DFT results

Rb$_2$MgZn$_2$Sn$_2$S$_8$ (No. 5) by r²SCAN -> cell volume per atom 24.8 Å^3/atom
Ni$_8$Cu$_6$Sb$_5$ (No. 82) by r²SCAN -> cell volume per atom 13.6 Å^3/atom
γ-Si$_3$N$_4$ (No. 227) by r2SCAN+rVV10 -> cell volume per atom 8.2 Å^3/atom [experiment: Si3N4 (P63/m): volume = 10.42 Å³/atom (diffraction)]
ordered Na$_{0.5}$Li$_{0.5}$BaB$_6$Se (No. 12) by r²SCAN -> cell volume per atom 15.0 Å^3/atom
MgCuGa2 (Cmcm) by r²SCAN -> cell volume per atom 15.9 Å^3/atom
Fe4Ge(BO3)4(SO4)2 (P-3) by r2SCAN+U+rVV10 -> cell volume per atom 9.9 Å^3/atom
SiPSe (No. 5) by rev-vdW-DF2 -> cell volume per atom 23.6 Å^3/atom
HgV$_2$O$_6$ (No. 12) by r2SCAN+rVV10 -> cell volume per atom 12.0 Å^3/atom [experiment: HgV2O6 (Pbca): volume = 11.69 Å³/atom (293 K, diffraction)]
UO2Cl2·H2O (P21/m), no spin by r2SCAN+rVV10 -> cell volume per atom 16.7 Å^3/atom
Hf$_8$Zr$_8$Hg$_8$C$_{12}$O (No. 156), non-spin-polarized by r²SCAN -> cell volume per atom 15.8 Å^3/atom
Ba$_6$Os$_2$ON$_6$ (No. 148) by r²SCAN -> cell volume per atom 21.8 Å^3/atom
Na$_2$PdPtCuAg (No. 2) by r²SCAN -> cell volume per atom 17.6 Å^3/atom
B19 TiAu martensite by r²SCAN -> cell volume per atom 16.9 Å^3/atom [experiment: TiAu (Pm-3m): volume = 17.23 Å³/atom (diffraction)]
Nb$_5$Bi$_2$ (No. 139) by r²SCAN -> cell volume per atom 22.2 Å^3/atom
Rh$_5$Bi$_8$ (No. 12) by r2SCAN+rVV10 -> cell volume per atom 23.5 Å^3/atom
Hf$_{12}$TlPbGe$_4$C$_6$ (No. 174) by r²SCAN -> cell volume per atom 16.6 Å^3/atom